{"compound": "Cu2VO3(AsO4)", "space_group": "Cm", "method": "DFT (r2SCAN)", "volume [Å³/atom]": 13}
{"compound": "Ca2ZnAsN", "space_group": "P21/m, monoclinic", "method": "DFT (r2SCAN)", "volume [Å³/atom]": 20}
{"compound": "Ba2WF8", "space_group": "C2/m", "method": "r2SCAN+U", "volume [Å³/atom]": 18}
{"compound": "USb2O6", "space_group": "C2/m, monoclinic", "method": "r2SCAN+rVV10", "volume [Å³/atom]": 15, "experiment": "volume 14.96 Å³/atom (diffraction)"}
{"compound": "Ba3ZrRu2O9", "space_group": "P63/mmc", "method": "DFT (r2SCAN)", "volume [Å³/atom]": 14, "experiment": "volume 13.76 Å³/atom (diffraction)"}
{"compound": "AgCuIn2Te4", "space_group": "I-42m, tetragonal", "method": "r2SCAN+rVV10", "volume [Å³/atom]": 32}
{"compound": "praseodymium oxide bromide", "space_group": "P4/nmm, tetragonal", "method": "DFT (r2SCAN)", "volume [Å³/atom]": 22, "experiment": "volume 20.59 Å³/atom (293 K, diffraction)"}
{"compound": "AlMo4S8", "space_group": "R3m", "method": "DFT (r2SCAN)", "volume [Å³/atom]": 18, "experiment": "volume 17.63 Å³/atom (diffraction)"}